At the TASK level, Al2GeS (I-42d) (under an applied pressure of 2 GPa) shows an electron effective mass of 0.31 m_e.
According to DFT (PBEsol), Ni2Pd3Fe (Cmmm) has a lowest optical phonon at the zone centre (negative if imaginary) of 133.9 cm⁻¹.
According to DFT-LDA, infinite-layer NiSrO2 has a magnetic moment of 0.12 μB/atom.
According to DFT (PBEsol), beta-molybdenum monoboride (Cmcm) (-0.8% uniaxial deformation along [010]) has a volume of 10.1 Å³/atom. In the lab, unstrained MoB (I41/amd) shows a volume of 10.23 Å³/atom (diffraction).
At the HSE06 hybrid DFT level, HfSn2S6 (P-31m) shows a computed smallest direct gap of 1.759 eV.
According to r2SCAN meta-GGA, TaNi5 (P-62m) has a volume of 11.5 Å³/atom.
At the r2SCAN meta-GGA level, SnGe3Se3Te (Amm2) shows a median energy of the optical transitions of 1.895 eV.
At the DFT (PBEsol) level, Co2ZrSb2 (P-3m1) (under an applied pressure of 1.5 GPa) shows a density of states within about 0.2 eV of the Fermi level of 0.770 states/eV per atom.
At the DD-r2SCANH level, SnLa2Br2 (R-3m) shows a computed smallest direct gap of 0.994 eV.
At the SOGGA11 level, YGeTeO6 (P312) shows a computed band gap of 0.00 eV.
At the r2SCAN meta-GGA level, SnSbO4 (I-4m2) shows a formation energy of -1.54 eV/atom.
According to DFT-LDA, ZnIr2Fe (R-3m) (noncoplanar tetrahedral spin state) has a magnetic moment of 0.00 μB/atom.